DFT results

## hexagonal HoMn6Ge6 (0001) surface (P6/mmm)
r2SCAN meta-GGA results
surface energy σ: 1.61 J/m^2

## orthorhombic CsHoCdTe3 (010) surface (Cmcm)
r²SCAN+rVV10 results
remark: 4f levels left out
EA (semi-local DFT): 0.99 eV
ionisation potential from a semi-local functional: 2.82 eV

## orthorhombic Ga2GeO5 (110) surface (Pnnm)
r²SCAN+rVV10 results
EA (semi-local DFT): 6.07 eV
ionisation potential from a semi-local functional: 9.34 eV

## hexagonal CaMg3Ag2 (P6/mmm)
r2SCAN meta-GGA results
shear modulus G: 24 GPa
elastic modulus (E): 62 GPa

## Pt2Bi3 (P63/mmc)
r2SCAN meta-GGA results
B0: 103 GPa

## Gd3Ga5O12 (Ia-3d), interstitial Co
r2SCAN meta-GGA results
effective volume of one added cobalt atom: 18.6 Å^3
change in total magnetic moment of the cell on adding one Co atom: 1 μ_B

## orthorhombic Dy3Ni3Ga8 (001) surface (Immm), without spin polarization
r2SCAN meta-GGA results
E_vac − EF: 3.61 eV

## tetragonal Zr4ZnGa10Al (P4mm)
DFT (PBEsol) results
net magnetic moment μ: 0.00 μ_B/atom

## ZnBeSi2N4 (Pc)
r2SCAN meta-GGA results
formation energy from the elements: -1.15 eV/atom

## Ti2Be3Zn (P63/mmc), (0001) surface
r2SCAN meta-GGA results
surface energy σ: 2.32 J/m^2

## orthorhombic MgGeN2
r2SCAN meta-GGA results
formation energy from the elements: -0.73 eV/atom

## hexagonal Hf3Os3GeAs2 (P-62m)
r2SCAN meta-GGA results
mass density: 15.11 g/cm^3
formation energy ΔEcp relative to the most competing phases: 67 meV per atom
cohesive energy Ec: 6.56 eV/atom
DOS(EF): 0.39 per eV per atom

## monoclinic Ba(SCN)2 (C2/c), O_N center
the study of a defect in HSE06 (with r²SCAN+rVV10's lattice and size correction) results
acceptor transition level of the defect above the valence band maximum (HSE06): 3.39 eV
min(ET − EV, EC − ET) for the deepest defect level in HSE06: 2.33 eV
dopant donor level below the CBM (HSE06): 2.33 eV

## tetragonal scheelite BiVO4 (112) surface
r2SCAN meta-GGA results
surface energy σ: 0.52 J/m^2

## rhombohedral Cr15Ta16MoO88 (R3m)
HSE06 hybrid DFT results
calculated band gap with SOC: 3.09 eV

## tetragonal Ca14HgCdO16 (P4/mmm)
an optimally tuned hybrid (PBE-based) results
tuned short-range Hartree–Fock exchange fraction: 29.0 %
spread Ω of the Wannier function used in the optimal tuning: 1.13 Å²

## cubic Y3InO6 (Ia-3)
G0W0 from r²SCAN results
one-shot GW band gap: 4.52 eV
experiment: Y1.5In0.5O3 (alloy, Ia-3): band gap 4.7 eV (film, UV-vis transmission)

## tetragonal Ga2GeSe (P-4m2)
HSE06 hybrid DFT results
calculated band-gap energy: 0.85 eV

## Ag3CuTa12O32 (P222)
HSE06 hybrid DFT results
formation energy from the elements: -2.57 eV/atom

## Co2B (I4/mcm)
r2SCAN meta-GGA results
largest atom-resolved magnetic moment: 1.43 μ_B
absolute spin polarisation at the Fermi level: 46 %
energy gain of the FM state over the most stable alternative spin configuration: 46 meV per magnetic atom
experiment: ordered moment 0.81 μB (single crystal, for Co, magnetometry)

## hexagonal Ti3C2As (P63/mmc)
r2SCAN meta-GGA results
mass density: 5.51 g/cm^3
formation energy ΔEcp relative to the most competing phases: -6 meV per atom
cohesive energy Ec: 6.36 eV/atom
DOS(EF): 0.57 per eV per atom

## orthorhombic AlSiCN (120) surface (Pmn21)
r²SCAN+rVV10 results
surface energy σ: 2.81 J/m^2

## Sc3MgAg4 (P4/mmm), (104) surface
r2SCAN meta-GGA results
E_vac − EF: 3.73 eV

## orthorhombic V2Te2O9 (Fdd2), Pb_Te center
r²SCAN, against HSE06's band edges results
acceptor energy level EA measured from the top of the valence band: 1.43 eV
energy separation between the deepest defect level and the nearest band edge: 1.43 eV

## tetragonal CaNbN2 (001) surface (I41/amd), slab: large
BEEF-vdW, on RPBE's structures results
BEEF-vdW oxygen adsorption energy E_ads: -1.18 eV

## monoclinic La6Ir2O (P21/c)
r²SCAN+rVV10 results
mass density: 8.37 g/cm^3
formation energy ΔEcp relative to the most competing phases: 29 meV per atom
cohesive energy Ec: 5.94 eV/atom
DOS(EF): 0.73 per eV per atom

## monoclinic Mo5C2 (11-1) surface (C2/c)
DFT (PBEsol) results
surface energy σ: 3.12 J/m^2

## MnPt4Cu3 (I4/mmm), (116) surface
r2SCAN meta-GGA results
surface energy σ: 1.83 J/m^2

## trigonal SrLa4Si3O13 (P-3), without spin polarization
r2SCAN meta-GGA results
calculated smallest direct gap: 5.21 eV

## SnP2Se3S3 (R3)
HSE06+D3 results
calculated band-gap energy: 1.64 eV

## hexagonal Sc2BiP (P63/mmc)
r2SCAN meta-GGA results
B0: 80 GPa

## tetragonal RaAg2GeS4 (101) surface (I-42m)
r2SCAN meta-GGA results
surface energy σ: 0.47 J/m^2